{"formula": "trigonal AlBPSb", "sg": "P3m1, #156", "case": "(0001) plane strained biaxially by +2%", "xc": "HSE06", "calculated smallest direct gap [eV]": 1.508}
{"formula": "trigonal ordered Mg0.5Zn0.5O", "sg": "P-3m1, #164", "case": "P = 5 GPa", "xc": "PBE0", "calculated smallest direct gap [eV]": 4.607, "observed": "Mg0.5Zn0.5O (alloy, P63mc): band gap 4.5 eV (film)"}
{"formula": "monoclinic ordered CdS0.25Se0.75", "sg": "Pm, #6", "case": "(001) plane strained biaxially by +1.6%", "xc": "evGW0@r²SCAN", "calculated smallest direct gap [eV]": 1.375}
{"formula": "rhombohedral HfTeH2", "sg": "R3m, #160", "xc": "optB88-vdW", "calculated smallest direct gap [eV]": 0.924}
{"formula": "orthorhombic ordered In0.2Ga0.2Al0.6P", "sg": "Imm2, #44", "case": "(001) plane strained biaxially by +0.5%", "xc": "HSE06", "calculated smallest direct gap [eV]": 2.285}
{"formula": "orthorhombic MgHg2Se2Te", "sg": "Imm2, #44", "xc": "TM", "calculated smallest direct gap [eV]": 0.268}
{"formula": "tetragonal ordered K0.5Na0.5LiSe", "sg": "P4mm, #99", "case": "lattice parameters set to KNaLi2S2 values", "xc": "HSE06", "calculated smallest direct gap [eV]": 3.487}
{"formula": "monoclinic Fr6H2BrCl3", "sg": "Cm, #8", "case": "(100) plane strained biaxially by +3%", "xc": "SG4", "calculated smallest direct gap [eV]": 2.754}